Compound & Space group & System & Method & Remark & Result & experiment \\
\hline
Ga3PSb2 & Imm2, orthorhombic & (100)-oriented surface, slab thickness = 8.3 Å & HSE06@PBE & - & theoretical minimum direct band gap 1.554 eV & - \\
LaRhSi3 & I4mm, tetragonal & (100)-oriented surface, slab thickness = 4.2 Å & PBEsol & - & work function φ 4.2 eV & - \\
Th3Si2 & P4/mbm, tetragonal & (101)-oriented surface, slab thickness = 7.3 Å & PBEsol & - & work function φ 3.3 eV & - \\
β-NaS & P63/mmc, hexagonal & neutral missing Na atom (V_Na) (site 2 of 2), 32-site supercell & r²SCAN & - & avg. 1NN radial relaxation around the defect (+ outward, − inward) 0.000 Å; largest atomic shift in the host crystal 0.111 Å & - \\
Sr4HfZr3O12 & P4/m, tetragonal & - & MACE-MPA-0+D3(BJ) (machine-learned potential) & - & E_f -3.5 eV per atom & - \\
NbWSSe3 & P3m1, trigonal & As dopant on a S site (As_S), sublattice concentration 1/4 & PBE+D3(BJ) & - & average DOS within approximately ±0.4 eV of the Fermi level 0.493 states/eV per atom & - \\
β-Sn & I41/amd, tetragonal & (001)-oriented surface, slab thickness = 8.9 Å & SevenNet-l3i5 (machine-learned potential) & - & E_surf 0.3 J m⁻² & Sn (I41/amd): mean surface energy = 0.685 J/m² (at the melting point) \\
RuFe2Ni & P4/mmm, tetragonal & - & PBE & without LO-TO splitting & highest-frequency Γ mode without LO–TO splitting 240 cm^-1 & - \\
Mg16O15N & Im-3m & - & SCAN & - & highest spin magnetic moment among all atomic sites 0.485 μ_B & - \\
ordered Mg0.5Zn0.5O & R-3m, rhombohedral & neutral interstitial Li (Li_i), biaxially strained by +2.4% in the (0001) plane ({111} in cubic notation), cell of 28 atoms, elemental reference states & SevenNet-l3i5 (machine-learned potential) & - & E_f 1.8 eV & - \\
BSb & - & freestanding sheet & PBE & - & electron affinity 4.0 eV & - \\
Co4CuSi7 & P-43m, cubic & - & rev-vdW-DF2 & doubtful: it includes the strain energy of another functional's geometry & formation energy referenced to the Fm-3m phases of CoSi2 and CoCu2 -28.77 meV atom⁻¹ & - \\
FeTi2S4 & C2/m, monoclinic & (110)-oriented surface, slab thickness = 9.5 Å & r²SCAN & doubtful & work function φ 4.8 eV & - \\
ordered Ta0.5Nb0.5Ru & P2/m, monoclinic & - & PBEsol & - & average DOS within approximately ±0.2 eV of the Fermi level 0.549 states/eV per atom & - \\
Ba2PCl & R-3m & (11-20) surface, 9.2 Å film & PBEsol & - & electron affinity 1.9 eV & - \\
Ti3Se4 & P63/m, hexagonal & neutral missing Ti atom (V_Ti), 28-site supercell & GFN1-xTB (tight binding) & doubtful: it relaxed to a cell whose proportions differ from the given one's by over 8% & average DOS within approximately ±0.4 eV of the Fermi level 2.019 states/eV per atom & - \\
GeSb2Te4 & R3m, rhombohedral & - & r²SCAN & - & theoretical minimum direct band gap 0.274 eV & - \\
HfNb2CN2 & Immm, orthorhombic & (001)-oriented surface, slab thickness = 4.7 Å & PBEsol & - & work function φ 3.7 eV & - \\
hexagonal WN & P-6m2, hexagonal & - & PBE & doubtful: it includes the strain energy of another functional's geometry & E_f -0.1 eV per atom & formation enthalpy = -24.5 kJ/mol, or -0.127 eV/atom (δ, WC-type, 298 K) \\
MoWMn2Co4P4 & Pm, monoclinic & - & PBEsol & - & average distance from W to its 13 nearest neighbors 2.651 Å; average distance from Mo to its 13 nearest neighbors 2.652 Å & - \\
Ga3AsP2O12 & C2, monoclinic & - & SCAN & doubtful: it includes the strain energy of another functional's geometry & formation energy referenced to the P3121 phases of GaPO4 and GaAsO4 1.616 meV atom⁻¹ & - \\
rhombohedral Bi2Se3 & R-3m, rhombohedral & As dopant on a Se site (As_Se) (3-fold site), with 4.76% arsenic & HSE06 & doubtful & M_tot per cell 0.244 μ_B; highest spin magnetic moment among all atomic sites 0.045 μ_B & - \\
Ga2TeSe & P3m1 & sheet, 4 layers & PBE+D3(BJ) & - & theoretical minimum direct band gap 0.427 eV & GaTe0.5Se0.5 (alloy, monoclinic, C2/m): band gap = 1.8 eV (nanostructure, photoluminescence) \\
Ti3TaSi4 & Pmmm, orthorhombic & - & PBE & - & average DOS within approximately ±0.4 eV of the Fermi level 0.595 states/eV per atom & - \\